DFT results

- Mg3Ga2O6 in R3m: G0W0+BSE index of refraction at 589 nm (excitons included) 1.839
- cubic perovskite BaMoO3 in Pm-3m: WC lowest q = 0 optical phonon frequency ν_opt (minus sign if imaginary) 144.2 cm^-1
- C15 NbCr2, +1.6% uniaxial strain parallel to [001]: DFT-r2SCAN DOS near EF (about ±0.2 eV) 0.996 states/eV per atom, E(ε) − E(0) 1.610 meV atom⁻¹, uniaxial normal stress (compression negative) 2.508 GPa
- Ti4Pd in I4/mmm: r2SCAN+SOC DOS near EF (about ±0.2 eV) 1.276 states/eV per atom
- Cu4SSeTe2 in P3m1, +1% biaxial strain in the (10-10) plane: DFT-r2SCAN c lattice constant 13.58 angstrom, theoretical density 5.963 g/cm^3, mean distance to the closest neighbouring atom 2.368 angstrom, shortest bond length from Se to its first coordination sphere 2.316 angstrom, longest Se bond length in the first coordination shell 2.392 angstrom, strain component in the direction normal to (10-10) -1.488 %
- tellurium dioxide in C2: DFT-PBEsol V/N 14.9 Å3/atom; vs experiment: TeO2 (P41212): volume = 14.66 Å³/atom (diffraction)
- vanadium aluminum carbide MAX phase in P63/mmc, -1% uniaxial strain parallel to [11-20]: DFT-PBEsol (remark: without LO-TO splitting) top zone-centre optical mode 733 cm^-1
- W2MnCr3 in Amm2: DFT-r2SCAN (remark: without LO-TO splitting) top zone-centre optical mode 321 cm^-1